Benchmark for CsBe2BO3F2 (R32)

Lattice constant a. Calculations give 4.493 Å with DFT-PBE, 4.466 Å with DFT-PBEsol and 4.459 Å with DFT-r2SCAN. Measurements give 4.439 Å (single crystal) and 4.457 Å (293 K, diffraction).

Band gap. Calculations give 5.67 eV with DFT (LDA), 6.67 eV with r²SCAN+rVV10, 6.67 eV with DFT-r2SCAN, 10.62 eV with DD-r²SCANH with spin-orbit coupling, 7.82 eV with DFT-HSE06, 6.28 eV with revPBE+D3(BJ), 7.55 eV with r²SCANh, 5.94 eV with DFT-PBE, 6.06 eV with DFT-PBEsol, 9.64 eV with GW (G0W0 from r²SCAN), 7.92 eV with HSE06@PBE, 6.86 eV with r²SCAN+D3(BJ), 8.70 eV with GW (G0W0 from PBE) and 9.43 eV with mBJ. Measurements give 8.23 eV (optical gap, UV absorption edge).

Volume. Calculations give 14.55 Å³/atom with MACE-MPA-0 (machine-learned potential), 13.37 Å³/atom with r²SCAN+D3(BJ), 13.32 Å³/atom with r²SCAN+rVV10, 14.17 Å³/atom with DFT-PBE, 13.55 Å³/atom with DFT-PBEsol, 13.56 Å³/atom with r²SCANh, 13.82 Å³/atom with DFT-HSE06, 13.53 Å³/atom with PET-OMAD-S (machine-learned potential), 13.57 Å³/atom with PET-MAD-S 1.6 (machine-learned potential), 14.16 Å³/atom with SevenNet-l3i5 (machine-learned potential) and 13.62 Å³/atom with DFT-r2SCAN. Experiment gives 13.58 Å³/atom (293 K, diffraction).